Calculated properties

[r²SCAN0] B3PAsSb (P3m1), -1.5% (0001) biaxial strain: computed band gap = 1.70 eV
[DFT-HSE06] Li2O (P4_2/mnm), relaxed from the Pnnm structure: computed band gap = 5.10 eV; vs lab value: Li2O (Fm-3m): optical gap = 6.6 eV (optical absorption)
[HISS] Au6In (C2/m): computed band gap = 0.00 eV
[DFT-r2SCAN] La3P2O (Immm): computed band gap = 0.00 eV
[HSE06+D3(BJ)] Bi3InS6 (R3m), +3% (0001) biaxial strain: computed band gap = 1.06 eV
[DFT-PBEsol] Ru4Al3In9 (P1), +1.2% (001) biaxial strain: computed band gap = 0.00 eV
[r²SCAN+rVV10] stannite-type Cu2CdSnTe4, +0.8% [001] uniaxial strain: computed band gap = 0.17 eV
[HISS] MgPd5 (Cmmm), +2.4% (001) biaxial strain: computed band gap = 0.00 eV